Al5Sb3Te3 (Pmm2), temperature: 300
functional: HSE06
HSE06 BTE lattice thermal conductivity κ_L in the best-conducting direction at 300 K: 12.85 W/mK
isotopically pure mean κ_L at 300 K (HSE06, BTE): 8.58 W/mK
τ_4ph⁻¹/τ_tot⁻¹ for heat-carrying phonons at T = 300 K (HSE06, Boltzmann equation): 17.1 %
thermal-conductivity-weighted median phonon mean free path at 300 K from HSE06 BTE calculations: 56.2 nm
a-axis lattice thermal conductivity at 300 K (BTE, HSE06): 12.85 W/mK
κ_ph,b (300 K, HSE06 BTE): 4.84 W/mK

HgInAsSe (R3m), temperature: 300
functional: HSE06
HSE06 BTE lattice thermal conductivity κ_L in the best-conducting direction at 300 K: 2.47 W/mK
isotopically pure mean κ_L at 300 K (HSE06, BTE): 2.21 W/mK
τ_4ph⁻¹/τ_tot⁻¹ for heat-carrying phonons at T = 300 K (HSE06, Boltzmann equation): 31.0 %
thermal-conductivity-weighted median phonon mean free path at 300 K from HSE06 BTE calculations: 18.3 nm
a-axis lattice thermal conductivity at 300 K (BTE, HSE06): 2.47 W/mK
κ_ph,b (300 K, HSE06 BTE): 2.47 W/mK

orthorhombic VCu2RbS4 (Ama2)
functional: HSE06
HSE06 BTE lattice thermal conductivity κ_L in the best-conducting direction at 300 K: 0.76 W/mK

Cs3Mn3V4O16 (P-1), temperature: 300
functional: HSE06
remark: without scattering by spins
HSE06 BTE lattice thermal conductivity κ_L in the best-conducting direction at 300 K: 1.24 W/mK
isotopically pure mean κ_L at 300 K (HSE06, BTE): 0.85 W/mK
a-axis lattice thermal conductivity at 300 K (BTE, HSE06): 0.97 W/mK
κ_ph,b (300 K, HSE06 BTE): 1.11 W/mK
c-axis lattice thermal conductivity at 300 K from the Boltzmann transport equation with HSE06: 0.47 W/mK

monoclinic ZnBi4O9 (P2/c)
functional: HSE06
HSE06 BTE lattice thermal conductivity κ_L in the best-conducting direction at 300 K: 1.78 W/mK

paratellurite (tellurium dioxide)
functional: HSE06
HSE06 BTE lattice thermal conductivity κ_L in the best-conducting direction at 300 K: 3.27 W/mK

stannite-type GaZn2CuSe4, temperature: 300, grain: 1
functional: HSE06
HSE06 BTE lattice thermal conductivity κ_L in the best-conducting direction at 300 K: 9.26 W/mK
isotopically pure mean κ_L at 300 K (HSE06, BTE): 8.65 W/mK
τ_4ph⁻¹/τ_tot⁻¹ for heat-carrying phonons at T = 300 K (HSE06, Boltzmann equation): 13.0 %
thermal-conductivity-weighted median phonon mean free path at 300 K from HSE06 BTE calculations: 133.7 nm
a-axis lattice thermal conductivity at 300 K (BTE, HSE06): 8.15 W/mK
κ_ph,b (300 K, HSE06 BTE): 8.15 W/mK

tetragonal MgGeP2 (magnesium germanium phosphide) (I-42d)
functional: HSE06
HSE06 BTE lattice thermal conductivity κ_L in the best-conducting direction at 300 K: 26.33 W/mK

Ba2AgCoN2 (Pmmm), temperature: 300
functional: HSE06
remark: without scattering by spins
HSE06 BTE lattice thermal conductivity κ_L in the best-conducting direction at 300 K: 13.33 W/mK
isotopically pure mean κ_L at 300 K (HSE06, BTE): 7.32 W/mK
a-axis lattice thermal conductivity at 300 K (BTE, HSE06): 13.33 W/mK
κ_ph,b (300 K, HSE06 BTE): 5.99 W/mK
c-axis lattice thermal conductivity at 300 K from the Boltzmann transport equation with HSE06: 2.58 W/mK

PbFCl-type lanthanum fluorosulfide
functional: HSE06
HSE06 BTE lattice thermal conductivity κ_L in the best-conducting direction at 300 K: 4.18 W/mK

2H-tin disulfide (P-3m1), temperature: 300
functional: HSE06+D3
HSE06 BTE lattice thermal conductivity κ_L in the best-conducting direction at 300 K: 16.47 W/mK
isotopically pure mean κ_L at 300 K (HSE06, BTE): 12.30 W/mK
τ_4ph⁻¹/τ_tot⁻¹ for heat-carrying phonons at T = 300 K (HSE06, Boltzmann equation): 3.7 %
thermal-conductivity-weighted median phonon mean free path at 300 K from HSE06 BTE calculations: 61.9 nm
a-axis lattice thermal conductivity at 300 K (BTE, HSE06): 16.47 W/mK
κ_ph,b (300 K, HSE06 BTE): 16.47 W/mK
measured: SnS2 (P-3m1): thermal conductivity = 3.45 W/(m K) (nanostructure, 16 nm, in the basal plane, 295 K, microfabricated thermoelectric measurement platform)

trigonal PtCaTeO6 (P312), temperature: 300
functional: HSE06
HSE06 BTE lattice thermal conductivity κ_L in the best-conducting direction at 300 K: 21.19 W/mK
isotopically pure mean κ_L at 300 K (HSE06, BTE): 16.12 W/mK
τ_4ph⁻¹/τ_tot⁻¹ for heat-carrying phonons at T = 300 K (HSE06, Boltzmann equation): 4.3 %
thermal-conductivity-weighted median phonon mean free path at 300 K from HSE06 BTE calculations: 52.9 nm
a-axis lattice thermal conductivity at 300 K (BTE, HSE06): 21.19 W/mK
κ_ph,b (300 K, HSE06 BTE): 21.19 W/mK